First-principles data

With r2SCAN+rVV10, we obtain for ZnCu2O4 in No. 227 a mean atomic volume of 10.0 Å3/atom.
With PBE, we obtain for Ni4TmB4 in No. 137 a mean atomic volume of 9.8 Å3/atom.
Calculations on Al2EuSe4 in No. 66 with r2SCAN+rVV10 yield a mean atomic volume of 25.9 Å3/atom.
Calculations on K3Bi2Br9 in P321 with r2SCAN+rVV10 yield a mean atomic volume of 37.2 Å3/atom.
Calculations on RbCs2As in No. 216 with r2SCAN yield a mean atomic volume of 41.3 Å3/atom.
With r2SCAN+U, we obtain for Mn2V4O13 in C2/m a mean atomic volume of 12.3 Å3/atom.
Calculations on BaPd3Pb2 in P6mm with r2SCAN yield a mean atomic volume of 24.0 Å3/atom.
Experimentally, Fe3Ge (P63/mmc) has a volume of 12.21 Å³/atom (diffraction). With r2SCAN, we obtain for epsilon-Fe3Ge a mean atomic volume of 12.3 Å3/atom.
Calculations on Ni3CaCs4F12 in No. 166 with r2SCAN yield a mean atomic volume of 16.7 Å3/atom.
Calculations on Zr2Ge2N5 in No. 164 with r2SCAN yield a mean atomic volume of 12.2 Å3/atom.
With PBE, we obtain for Ta4Rh5Si3 in Pm (no spin) a mean atomic volume of 15.1 Å3/atom.
Calculations on BaB4O7 in C2 with PBE yield a mean atomic volume of 9.1 Å3/atom.